Q: What does r2SCANh give for CuScS2 [P3m1]?
A: The calculated least direct gap is 2.47 eV, the density is 3.94 g/cm³ and the energy above competing phases is -28 meV/atom.
In the lab, it shows a smallest direct gap of 2.3 eV (optical absorption).

Task: estimate the HSE06 result for CaBi4O9 [P2/c].
Answer: calculated least direct gap 2.58 eV, calculated band gap with spin-orbit coupling 2.38 eV, density 8.20 g/cm³ and energy above competing phases 37 meV/atom

Q: What does HSE06 give for diindium pentatelluride [C2/m, #12]?
A: The calculated least direct gap is 1.59 eV.

Q: What does HSE06 give for Ba3Sr3Bi2N2 [P63/mmc]?
A: The calculated least direct gap is 1.31 eV.

Q: What does HSE06 give for SrSi2B2O8 [Pnma]?
A: The calculated least direct gap is 7.46 eV and the calculated band gap with spin-orbit coupling is 7.46 eV.

Q: What does rev-vdW-DF2 give for Mg2Ga2SeS4 [P-3m1]?
A: The calculated least direct gap is 0.29 eV.

Q: What does HSE06 give for Ba4BiSbO [I4mm, #107]?
A: The calculated least direct gap is 1.12 eV.

Task: estimate the HSE06 result for Ag2HgSiSe2S2 [C2, #5].
Answer: calculated least direct gap 1.78 eV

Task: estimate the HSEsol result for K2CuNbS4 [Fddd, #70].
Answer: calculated least direct gap 3.22 eV, calculated band gap with spin-orbit coupling 3.02 eV, density 2.92 g/cm³ and energy above competing phases -5 meV/atom

Q: What does HSE06 give for SrB2O4 [Pbcn]?
A: The calculated least direct gap is 7.04 eV and the calculated band gap with spin-orbit coupling is 6.94 eV.

Task: estimate the HSE06 result for Hg3GeO4 [P1].
Answer: calculated least direct gap 3.30 eV

Task: estimate the HSE06 result for PmCuOSe [P4/nmm, #129] (remark: 4f levels left out).
Answer: calculated least direct gap 2.52 eV and calculated band gap with spin-orbit coupling 2.45 eV

Q: What does HSE06 give for Zn3BeTe4 [I-42m, #121]?
A: The calculated least direct gap is 2.73 eV and the calculated band gap with spin-orbit coupling is 2.42 eV.

Task: estimate the HSE06 result for AgMgInSe3 [Cm, #8].
Answer: calculated least direct gap 1.25 eV and calculated band gap with spin-orbit coupling 1.21 eV

Task: estimate the HSE06 result for selenium tetrafluoride [P212121, #19].
Answer: calculated least direct gap 6.19 eV

Task: estimate the HSE06 result for Ag2HgSiS4 [Pna21].
Answer: calculated least direct gap 1.97 eV

Task: estimate the HSE06 result for SrLaZnRuO6 [Pc, #7].
Answer: calculated least direct gap 2.79 eV and calculated band gap with spin-orbit coupling 2.73 eV

Q: What does HSE06 give for K2ThTe3 [C2/m, #12]?
A: The calculated least direct gap is 2.71 eV, the density is 4.85 g/cm³ and the energy above competing phases is -148 meV/atom.

Q: What does HSE06 give for CdGa4Sb4S [R3m]?
A: The calculated least direct gap is 0.69 eV, the density is 5.33 g/cm³ and the energy above competing phases is 8 meV/atom.

Q: What does HSE06 give for K2ZrSi3O9 [P63/m, #176]?
A: The calculated least direct gap is 6.85 eV and the calculated band gap with spin-orbit coupling is 6.68 eV.

Q: What does HSE06 give for CaVO2 [R-3m, #166]?
A: The calculated least direct gap is 3.33 eV.

Q: What does HSE06 give for CaSc2Te4 [P2/m]?
A: The calculated least direct gap is 0.85 eV.

Q: What does HSE06 give for zircon-type ScAsO4 [I41/amd]?
A: The calculated least direct gap is 5.99 eV.

Q: What does HSE06 give for Cu2CdSiS4 [I-42m]?
A: The calculated least direct gap is 2.30 eV, the density is 4.23 g/cm³ and the energy above competing phases is -28 meV/atom.
As measured, Cu2CdSiS4 (low-temperature, orthorhombic, Pmn21) has a density of 4.2621 g/cm³ (X-ray density). As measured, Cu2CdSiS4 (orthorhombic, Pmn21) has a band gap of 2.45 eV.

Q: What does HSEsol give for indium sulfide [R-3c, #167]?
A: The calculated least direct gap is 1.81 eV, the calculated band gap with spin-orbit coupling is 1.55 eV, the density is 5.02 g/cm³ and the energy above competing phases is 19 meV/atom.
When In2S3 (β, I41/amd) is measured, the smallest direct gap is 2.03 eV (300 K, optical), the band gap is 2.0 eV (direct) and the density is 4.61 g/cm³.

Q: What does HSE06 give for AgMg2AlTe4 [I-42m, #121]?
A: The calculated least direct gap is 2.63 eV.

Task: estimate the HSE06 result for AgIn2PSe2 [I-4m2, #119].
Answer: calculated least direct gap 0.86 eV and calculated band gap with spin-orbit coupling 0.79 eV

Q: What does r2SCAN+rVV10 give for CdZnTeSe [R3m]?
A: The calculated least direct gap is 1.18 eV.

Task: estimate the r2SCAN+U+rVV10 result for NiRuF6 [R-3, #148].
Answer: calculated least direct gap 0.67 eV and calculated band gap with spin-orbit coupling 0.64 eV

Task: estimate the HSE06 result for Cu2ZrSe2S [C2/m, #12].
Answer: calculated least direct gap 1.43 eV

Q: What does HSE06 give for Dy2(CN2)NCl [Cmmm] (remark: 4f levels left out)?
A: The calculated least direct gap is 3.73 eV and the calculated band gap with spin-orbit coupling is 2.86 eV.

Task: estimate the HSE06 result for magnesium orthogermanate [Fd-3m, #227].
Answer: calculated least direct gap 5.22 eV
Experimentally, Mg2GeO4 (spinel, Fd-3m) has an optical gap of 5.1 eV (film, spectroscopic ellipsometry).